DFT results

LaRu4Sb12 [Im-3] by LDA -> ΔHf -0.38 eV/atom
rock-salt KBr [Fm-3m] by revTPSS -> ΔHf -1.83 eV/atom [expt.: formation enthalpy = -392.1 kJ/mol (298 K, thermochemical tables)]
B20 iron germanide [No. 198] by HSEsol -> ΔHf 0.09 eV/atom
rock-salt lanthanum phosphide by r2SCAN -> ΔHf -1.82 eV/atom [expt.: formation enthalpy = -72.2 kcal/mol, or -1.57 eV/atom (NaCl type)]
Au3Ho [No. 59] by PBE -> ΔHf -0.73 eV/atom
covellite CuS [P63/mmc] by PBEsol -> ΔHf -0.23 eV/atom [expt.: formation enthalpy = -0.2754 eV/atom (298 K)]
K2Te [Fm-3m] by B3LYP -> ΔHf -1.27 eV/atom
Zn2EuP2 [No. 164] by PBE -> ΔHf -0.75 eV/atom